{"formula": "orthorhombic Al4 P1 Sb3", "sg": "Cmmm", "xc": "PBEsol", "volume per atom [Å3/atom]": 20.0}
{"formula": "tetragonal Cu1 In1 O2", "sg": "P4mm", "case": "at 12 gigapascals", "xc": "PBE", "volume per atom [Å3/atom]": 11.3, "lab value": "Cu1 In1 O2 (R-3m) at ambient pressure: volume 13.60 Å³/atom (diffraction)"}
{"formula": "trigonal Al3 Ga2 In1 N6", "sg": "P3m1", "case": "(101̄0) biaxial strain, ε = -1.6%", "xc": "r2SCAN", "volume per atom [Å3/atom]": 11.3}
{"formula": "tetragonal Bi1 Pb1", "sg": "P4/mmm", "xc": "PBE", "volume per atom [Å3/atom]": 32.1}
{"formula": "Li4SrSe2I2", "sg": "P4/mmm", "case": "+1% uniaxial strain along [110]", "xc": "PBEsol", "volume per atom [Å3/atom]": 27.5}
{"formula": "hexagonal N2 Ta1 Zr1", "sg": "P6̄", "xc": "PET-MAD-S 1.6 (machine-learned potential)", "volume per atom [Å3/atom]": 12.1}
{"formula": "rhombohedral Ge1 Mg2 O6 Ti1", "sg": "R3", "case": "(0001) biaxial strain, ε = -1.6%", "xc": "rigid-ion Morse (force field)", "volume per atom [Å3/atom]": 10.0}
{"formula": "orthorhombic Co1 Na1 O4 V1", "sg": "Cmcm", "xc": "PBE+U", "volume per atom [Å3/atom]": 12.4}
{"formula": "tetragonal Ba3 O9 Ti2 Zr1", "sg": "P4mm", "xc": "PET-OMat-S (machine-learned potential)", "volume per atom [Å3/atom]": 14.0}
{"formula": "SrSiP2", "sg": "P3m1", "xc": "LDA", "volume per atom [Å3/atom]": 25.2}
{"formula": "NaCl-type LaS", "xc": "PBE", "volume per atom [Å3/atom]": 25.5, "lab value": "volume 24.24 Å³/atom (diffraction)"}
{"formula": "trigonal Al1 In6 Sn1 Zr10", "sg": "P3̄1m", "xc": "PBEsol", "volume per atom [Å3/atom]": 21.3}
{"formula": "berndtite (SnS₂)", "sg": "P3̄m1", "xc": "r²SCAN+D3(BJ)", "volume per atom [Å3/atom]": 23.0}
{"formula": "trigonal C1 Mo1 N1 Ti1", "sg": "P3m1", "case": "under uniaxial strain of -1% in the [0001] direction", "xc": "PBE", "volume per atom [Å3/atom]": 10.3}
{"formula": "SrZn2Ge2", "sg": "I4/mmm", "case": "at 1 GPa", "xc": "BLYP", "volume per atom [Å3/atom]": 22.3}
{"formula": "B1 TaC", "xc": "RPBE", "volume per atom [Å3/atom]": 11.4, "lab value": "volume 11.04 Å³/atom (diffraction)"}
{"formula": "trigonal Ge5 Pb2 Si5", "sg": "P3m1", "case": "(0001) biaxial strain, ε = +0.8%", "xc": "r2SCAN", "volume per atom [Å3/atom]": 24.5}
{"formula": "tetragonal Cd2 Hg1 S1 Se2", "sg": "I4̄m2", "xc": "r2SCAN", "volume per atom [Å3/atom]": 27.9}
{"formula": "orthorhombic Mo1 Si4 Ta1 V2", "sg": "Pmmm", "case": "at 4 gigapascals", "xc": "PBEsol", "volume per atom [Å3/atom]": 13.5}
{"formula": "monoclinic Al1 As3 Ga3 P1", "sg": "Cm", "case": "(010) biaxial strain, ε = +2.4%", "xc": "GFN1-xTB (tight binding)", "volume per atom [Å3/atom]": 23.8}
{"formula": "orthorhombic Co4 Fe2 Mn1 Ni5", "sg": "Pmm2", "case": "(001) biaxial strain, ε = +0.8%", "xc": "PBE", "volume per atom [Å3/atom]": 11.2}
{"formula": "hexagonal Al2 Ga1 In1 S6", "sg": "P6̄m2", "xc": "PBEsol", "volume per atom [Å3/atom]": 20.4}
{"formula": "rhombohedral Au1 Se1 Sn1 Te1", "sg": "R3m", "xc": "PET-OMat-S (machine-learned potential)", "volume per atom [Å3/atom]": 25.7}
{"formula": "rhombohedral Mg3 O4 Zn1", "sg": "R3̄m", "xc": "LDA", "volume per atom [Å3/atom]": 9.3}
{"formula": "4H-ZnS", "case": "(0001) biaxial strain, ε = -3%", "xc": "Stillinger-Weber (force field)", "volume per atom [Å3/atom]": 19.3, "lab value": "unstrained ZnS (4-layer polytype, P63mc): volume 19.81 Å³/atom (diffraction)"}
{"formula": "PbMnAs2", "sg": "R3m", "case": "at 4 GPa", "xc": "BLYP", "volume per atom [Å3/atom]": 27.4}
{"formula": "monoclinic Ge1 In2 O7 Sn1", "sg": "Cm", "xc": "SevenNet-0 (machine-learned potential)", "volume per atom [Å3/atom]": 14.4}
{"formula": "fcc Ti", "xc": "MACE-MPA-0 (machine-learned potential)", "volume per atom [Å3/atom]": 17.4, "lab value": "Ti (P63/mmc): volume 17.64 Å³/atom (diffraction)"}
{"formula": "orthorhombic Cu1 O6 Sn2 Zn3", "sg": "Pmm2", "case": "at 6 gigapascals", "xc": "LDA", "volume per atom [Å3/atom]": 11.9}
{"formula": "LuGa3O6", "sg": "Cm", "xc": "MACE-MPA-0 (machine-learned potential)", "volume per atom [Å3/atom]": 12.5}
{"formula": "cubic K2 Ni1 O4 Zr1", "sg": "F4̄3m", "xc": "MACE-MPA-0 (machine-learned potential)", "volume per atom [Å3/atom]": 22.1}
{"formula": "tetragonal Cl2 Te1", "sg": "P4₂/mnm", "xc": "rev-vdW-DF2", "volume per atom [Å3/atom]": 37.9}